AgGaMgPt (F-43m, No. 216) | MACE-MPA-0 (machine-learned potential) | heat of formation: -0.35 eV per atom
AgC₂ZnZr (I-4m2, No. 119) | PBE | lattice parameter along the a axis: 4.057 angstrom | cell parameter along the c axis: 11.63 angstrom | density: 5.004 g cm⁻³ | average nearest-neighbor distance ⟨d_NN⟩: 2.130 angstrom | minimum first-shell coordination distance d_min of Zn: 2.187 angstrom | first-shell Zn bond distance (max.): 2.187 angstrom
Mo₂N₃Ta (P-6m2, No. 187), +1% uniaxial strain along [0001] | PBEsol | calculated electronic band gap: 0.00 eV
S₂Zr (P6₃mc, No. 186) | LAK | calculated electronic band gap: 1.29 eV [lab value: S2Zr (phase not stated): band gap 1.68 eV (single crystal, 298 K, indirect, E perpendicular to c, optical transmission)]
ReSSe₃Sn (P3m1, No. 156), -3% biaxial strain in the (0001) plane | LAK | electronic density of states near the Fermi level (within about 0.2 eV): 0.597 states/eV per atom
GeMg₂O₆Si (R3, No. 146) | rigid-ion Morse (force field) | Voigt–Reuss–Hill shear modulus: 88.37 GPa | VRH-averaged elastic modulus E: 230.2 GPa | C11: 382.3 GPa | C12: 158.6 GPa | C13: 88.75 GPa | C33: 327.3 GPa
CaCd₂P₂ (P-3m1, No. 164), -1.6% uniaxial strain along [11-20] | PBEsol | lattice parameter along the a axis: 4.250 angstrom | cell parameter along the c axis: 6.959 angstrom | density: 5.039 g cm⁻³ | average nearest-neighbor distance ⟨d_NN⟩: 2.657 angstrom | minimum first-shell coordination distance d_min of Cd: 2.587 angstrom | first-shell Cd bond distance (max.): 3.104 angstrom [lab value: unstrained CaCd2P2 (CaAl2Si2 type, P-3m1): a = 4.277, c = 7.031 Å (X-ray diffraction), density 4.87 g/cm³ (X-ray density, X-ray diffraction)]
GeO₄Sn₂Zn (Cm, No. 8) | rev-vdW-DF2 | average volume per atom: 15.2 Å³ per atom
Ge₂N₂O (Cmc2₁, No. 36) | r²SCAN | heat of formation: -0.66 eV per atom
S₃SeTaW, isolated sheet | PET-OMat-S (machine-learned potential) | heat of formation: -0.89 eV per atom
AlIn₂N₅Sc₂ (R3m, No. 160), -0.8% biaxial strain in the (0001) plane | PBEsol | average electron effective mass: 0.40 m₀
CaNi5 (P6/mmm) | PBE | average volume per atom: 13.9 Å³ per atom
Se₃W (Pm-3m, No. 221) | RPBE | C44: 18.09 GPa | Poisson's ratio (Hill): 0.312 | longitudinal sound velocity v_l (polycrystalline): 4.477 km s⁻¹ | transverse acoustic velocity v_T in polycrystalline form: 2.342 km s⁻¹ | Debye temperature from elastic wave velocities: 246.4 K
O₈TiZr₃ (P-4m2, No. 115) | PBEsol | lattice parameter along the a axis: 3.531 angstrom | cell parameter along the c axis: 10.31 angstrom | density: 5.804 g cm⁻³ | average nearest-neighbor distance ⟨d_NN⟩: 2.026 angstrom | minimum first-shell coordination distance d_min of Ti: 1.982 angstrom | first-shell Ti bond distance (max.): 1.982 angstrom
CdPbS₂ (R3m, No. 160) | HSE06@PBE | calculated electronic band gap: 1.97 eV
GeO₁₂Si₄Sn (C2, No. 5), +1% biaxial strain in the (001) plane | PBE | directional harmonic mean hole mass ⟨1/m_h*⟩⁻¹: 3.229 m₀ | ΔE vs. the undeformed cell: 0.444 meV atom⁻¹ | mean in-plane stress σ_∥ (positive = tensile): 0.879 GPa
SeTeV, isolated sheet | LDA | calculated electronic band gap: 0.00 eV
SnGeSi6 (R3m), +2.4% biaxial strain in the (0001) plane | B3PW91 (remark: doubtful: the step to a band edge, which was taken from another method's bands, may not hold here) | calculated minimum vertical band gap: 0.990 eV
Bi₂Mg₃ (P-3m1, No. 164), on the lattice of Mg3Sb2 | WC | calculated electronic band gap: 0.00 eV [lab value: Bi2Mg3 (amorphous): optical gap 0.42 eV (film, annealed at 200 K, 40.4 at.% Bi, optical absorption)]
PtTe₄Ti (P2/m, No. 10) | PBE+D3(BJ) | average volume per atom: 25.4 Å³ per atom
K2NiF4-type F₄Rb₂Zn (I4/mmm, No. 139) | PBE | average electron effective mass: 0.49 m₀
AlIn₃P₄ (P-43m, No. 215), +1.2% biaxial strain in the (001) plane | PBE | directional harmonic mean hole mass ⟨1/m_h*⟩⁻¹: 0.184 m₀ | ΔE vs. the undeformed cell: 2.062 meV atom⁻¹ | mean in-plane stress σ_∥ (positive = tensile): 1.088 GPa
corundum-type Cr₂O₃, -1% biaxial strain in the (10-10) plane | MACE-MPA-0 (machine-learned potential) | average volume per atom: 10.1 Å³ per atom [lab value: unstrained Cr2O3 (R-3c): volume 9.64 Å³/atom (diffraction)]
Gd₂MnO₆Ru (Fm-3m, No. 225), on the lattice of La2RuMnO6 | LDA | net magnetic moment μ: 1.79 μ_B/atom